According to r2SCAN+rVV10, cubic Al (100)/cubic ScSb (100) has a W_sep of 1.22 J m-2, a shortest film–substrate distance of 2.78 Å and a contact potential difference Φ(Al) − Φ(ScSb) of 0.0194 eV.

At the r2SCAN+rVV10 level, Fm-3m NdSb(100) on Fm-3m LaSb(100) shows a W_sep of 1.40 J m-2, a shortest film–substrate distance of 3.22 Å and a contact potential difference Φ(NdSb) − Φ(LaSb) of 0.0874 eV.

At the r2SCAN+rVV10 with HSE06 band edges level, a film of cubic K (110) on hexagonal MoSe2 (0001) (remark: this method failed a lab check: a barrier's change between two metals on one substrate) shows an n-type Schottky barrier of 0.384 eV and a p-type Schottky barrier of 1.02 eV.

At the r2SCAN+rVV10 level, P4/mmm Sr2Nb5O9(001) on I4/mmm SrO2(001) shows a shortest film–substrate distance of 1.75 Å and an interface dipole (ID) of -1.61 eV.

According to r2SCAN+rVV10, P63/mmc Zr2N2S(0001) on P63/mmc MoTe2(0001) has a W_sep of 0.542 J m-2, a shortest film–substrate distance of 3.30 Å and an interface dipole (ID) of 0.621 eV.

At the r2SCAN+rVV10 with HSE06 band edges level, R-3c Ga2O3(0001) on P3121 AlPO4(0001) shows a band offset VBM(Ga2O3) − VBM(AlPO4) of 0.874 eV and a band offset CBM(Ga2O3) − CBM(AlPO4) of -2.33 eV.

At the r2SCAN+rVV10 with HSE06 band edges level, P63/mmc Ti(0001) on Pnma SrCaGe(101), fit 2 (remark: this method failed a lab check: a barrier's change between two metals on one substrate) shows an n-type Schottky barrier of 0.148 eV and a p-type Schottky barrier of 0.708 eV.

At the r2SCAN+rVV10 with HSE06 band edges level, the tetragonal LaOBr (001)/cubic ZnCr2O4 (100) interface shows a band offset VBM(LaOBr) − VBM(ZnCr2O4) of -0.140 eV and a band offset CBM(LaOBr) − CBM(ZnCr2O4) of 0.629 eV.

According to r2SCAN+rVV10, rhombohedral RbLuSe2 (10-11)/rhombohedral NaHF2 (01-12) has a W_sep of 0.342 J m-2, a shortest film–substrate distance of 2.19 Å and an interface dipole (ID) of -0.220 eV.

At the r2SCAN+rVV10 with HSE06 band edges level, a film of cubic Au (111) on monoclinic Ba2ZnO3 (010) (remark: this method failed a lab check: a barrier's change between two metals on one substrate) shows an n-type Schottky barrier of 3.63 eV and a p-type Schottky barrier of 0.840 eV.

At the r2SCAN+rVV10 with HSE06 band edges level, a film of cubic Nb (110) on cubic SrF2 (110), fit 2 (remark: this method failed a lab check: a barrier's change between two metals on one substrate) shows an n-type Schottky barrier of 2.58 eV and a p-type Schottky barrier of 6.49 eV.

At the r2SCAN+rVV10 level, cubic Cu (111)/cubic MgO (100) (remark: this method failed a lab check: work of separation) shows a W_sep of 0.781 J m-2.

At the r2SCAN+rVV10 level, cubic Nb (110)/orthorhombic LaLuO3 (100) shows a shortest film–substrate distance of 2.17 Å and an interface dipole (ID) of 2.60 eV.

According to r2SCAN+rVV10, I4/mcm W5Si3(110) on P42/mnm TiO2(100) has a shortest film–substrate distance of 1.95 Å and an interface dipole (ID) of -0.804 eV.

According to r2SCAN+rVV10 with HSE06 band edges, an Au (100) contact to 1L-PdSe2 (remark: this method failed a lab check: a barrier's change between two contacts, against spectra) has an n-type Schottky barrier of 0.716 eV and a p-type Schottky barrier of 1.53 eV.

According to r2SCAN+rVV10, hexagonal NiSb (0001)/cubic Cu2O (111) has a shortest film–substrate distance of 1.89 Å and an interface dipole (ID) of -0.199 eV.

According to DFT (r2SCAN), InB3O6 [C2] has a volume of 12.0 A^3/atom.

According to r2SCAN+rVV10, the Ga (010)/TaN-terminated tungsten carbide-structured TaN (10−11) interface has a W_sep of 2.40 J m-2, a min(W_sep, 2γ_metal) of 2.40 J m-2 and an interface spacing of 1.95 Å.

According to r2SCAN+rVV10, cubic Th (111)/trigonal BaMg2Sb2 (0001) (remark: this method failed a lab check: work of separation) has a W_sep of 1.16 J m-2.

At the r2SCAN+rVV10 with HSE06 band edges level, a film of cubic Cu (111) on trigonal BaMg2P2 (0001) (remark: this method failed a lab check: a barrier's change between two metals on one substrate) shows an n-type Schottky barrier of 0.353 eV and a p-type Schottky barrier of 1.40 eV.

At the r2SCAN+rVV10 with HSE06 band edges level, the Ir (111)/LiNbO3 (11−20) interface shows an n-type Schottky barrier of 1.41 eV.

According to DFT (r2SCAN), the a-Al2O3–Tc3Ru interface (remark: a learned potential made the glass; this method failed a lab check: effective work function on HfO₂) has a metal gate effective work function of 4.10 eV.

According to r2SCAN+rVV10, RbLaS2 [R-3m] has a volume of 30.4 A^3/atom. In the lab, it shows a volume of 30.54 Å³/atom (293 K, diffraction).

According to r2SCAN+rVV10, cubic YAg (100)/tetragonal ZrGeO4 (001) (remark: this method failed a lab check: work of separation) has a W_sep of 2.56 J m-2.